DFT results

Calculations on NbCrSi (P-62m) with r²SCAN yield an E_f of -0.5 eV/atom.

Calculations on rosiaite-type SrSb2O6(0001) with r²SCAN yield an E_surf of 0.9 J/m2.

With r²SCAN, we obtain for AcAs (Fm-3m) a net spin moment of 0.0 μ_B/atom.

With r²SCAN, we obtain for Ti3O4 (I4/mmm) a K_0 of 233 GPa.

With HSE, we obtain for SrAlSiN3 (P21) a calculated E_g^dir of 4.75 eV.

Calculations on the (130) surface of Ca3Bi2O (Cmcm) with r²SCAN+rVV10 yield an E_surf of 0.7 J/m2.

Calculations on Fe5Si3 (P63/mcm) with r²SCAN yield a maximum magnetic moment on an individual atom of 2.46 μB, a J_s of 0.00 T, a magnitude of the spin polarisation of the Fermi-level density of states of 0.00 % and an E(lowest non-FM order) − E(FM) of -11 meV per magnetic atom. Measurements on it find an ordered moment of 1.05 μB (D8_8 (Mn5Si3 type), for Fe, 0 K, 4d site) and a saturation magnetisation of 0.75 T.

Calculations on CaB2C6 (Fmm2) with r²SCAN yield an elastic modulus of 219 GPa.

With r²SCAN, we obtain for ScGa(BO3)2 (R-3) a D_calc of 4.16 g/cm^3, a signed distance to the hull of all other phases (positive above) of 0 meV per atom and a cohesive energy per atom of 6.44 eV/atom.

Calculations on CsCl-type ScRu with revTPSS yield a volume per atom of 16 Å³ per atom. As measured, it has a volume of 16.43 Å³/atom (diffraction).

With r²SCAN+rVV10, we obtain for the (10-13) surface of PbTe (P63/mmc) an E_surf of 0.4 J/m2.

Calculations on scheelite SrWO4 with HSE yield a calculated E_g^dir of 6.18 eV, a D_calc of 6.27 g/cm^3 and a signed distance to the hull of all other phases (positive above) of -134 meV per atom. In the lab, it shows a density of 6.354 g/cm³ (scheelite).

Calculations on BaZnP2O7 (P-1) with r²SCAN0 yield a calculated E_g^dir of 7.76 eV, a D_calc of 4.39 g/cm^3 and a signed distance to the hull of all other phases (positive above) of -22 meV per atom.

With r²SCAN, we obtain for Cu3Ti3S8 (R-3m) a D_calc of 3.97 g/cm^3, a signed distance to the hull of all other phases (positive above) of 10 meV per atom, a cohesive energy per atom of 4.60 eV/atom and a N(E_F) of 0.37 per eV per atom.

With r²SCAN, we obtain for the (001) surface of Mg2Si5N8 (Cc) (remark: may be polar) an E_surf of 2.5 J/m2.

Calculations on B2 CoAl(210) with r²SCAN yield a work function Φ of 4.3 eV.